Simulation summary

SnSi3 (R3)
functional: PET-OMAD-S (machine-learned potential)
formation energy: 0.09 eV/atom

alpha-CsPbI3 (Pm-3m)
functional: GGA-PBEsol
electron effective mass: 0.15 m_e

2H-WSe2
functional: rev-vdW-DF2
calculated smallest direct gap: 1.516 eV
lab value: smallest direct gap = 1.71 eV (2H, 77 K, A exciton transition energy, exciton binding not added)

GeTiO3 (Pm-3m)
functional: GGA-PBEsol
bulk modulus: 197 GPa

PdPt3Co4 (#47)
functional: EAM (force field)
volume: 12.9 Å³/atom

GeSn2N4 (P21/m), -1.5% uniaxial strain along [001]
functional: GGA-PBEsol
electron effective mass: 0.13 m_e

MoW2O9 (#65), uniaxial [010] strain of +1.5%, laterally clamped
functional: GGA-PBE
remark: doubtful: the gap is so narrow that the bands may be inverted
electron effective mass: 0.23 m_e

SnSiO4 (#3), biaxial ε_∥ = +2.4%, (100) plane
functional: HSE06@PBE
calculated band gap: 3.97 eV

tetragonal InLiO2, biaxial ε_∥ = +2.4%, (001) plane
functional: HSE06@PBE
calculated smallest direct gap: 3.917 eV

tetragonal PbTiO3 (P4mm), -2.4% biaxial strain in the (100) plane
functional: GGA-PBE
energy relative to the unstrained cell: 6.551 meV/atom
mean in-plane stress, positive in tension: -2.976 GPa

rock salt InN (#225)
functional: GGA-PBEsol
volume: 12.5 Å³/atom
lab value: InN (P63mc): volume = 15.39 Å³/atom (diffraction)

SnNiPF (P4/mmm), at 12 GPa
functional: TPSS
magnetic moment: 0.18 μB/atom

nickeline (NiAs) (P63/mmc), +1.5% uniaxial strain along [11-20]
functional: LDA
volume: 13.6 Å³/atom
lab value: unstrained NiAs (P63/mmc): volume = 14.07 Å³/atom (diffraction)

LaPdGa2 (Cmmm), -1% uniaxial strain along [001]
functional: GGA-PBE
density of states within about 0.2 eV of the Fermi level: 0.635 states/eV per atom
energy relative to the unstrained cell: 0.827 meV/atom
uniaxial stress, positive in tension: -0.952 GPa

Ge3Si2C7 (#8), biaxial ε_∥ = +2.4%, (100) plane
functional: PET-MAD-S 1.6 (machine-learned potential)
volume: 11.4 Å³/atom

NbTiSr2O6 (#123)
functional: SevenNet-0 (machine-learned potential)
elastic constant C44: 67.21 GPa

NiPdSi2 (#31)
functional: GGA-PBE
longest distance from Ni to its first shell of neighbours: 2.832 Å

TiWMoHfO8 (#6)
functional: GGA-PBEsol
lattice constant a: 4.777 Å
lattice constant b: 2.970 Å
lattice constant c: 9.584 Å
density: 7.747 g/cm³
mean distance to the nearest neighbour: 1.976 Å
β of the conventional cell: 91.36 °

HgCdBr2I2 (#115), biaxial ε_∥ = +1.5%, (001) plane
functional: PBE+D3(BJ)
volume: 36.8 Å³/atom

ScTiN2 (Pmmn)
functional: GGA-PBE
calculated band gap: 0.00 eV

InB5As6 (Cm)
functional: HSE06@PBE
calculated band gap: 1.30 eV

SbNiO3 (#167)
functional: GGA-PBEsol
density: 7.213 g/cm³
mean distance to the nearest neighbour: 1.991 Å
lattice constant a: 5.393 Å
lattice constant c: 12.53 Å
mean distance from the Sb site to its 9 nearest neighbours: 2.501 Å

VHfTaSe6 (P3m1)
functional: optB88-vdW
magnetic moment: 0.12 μB/atom

BAl3N4 (#215)
functional: HSE06
calculated band gap: 4.66 eV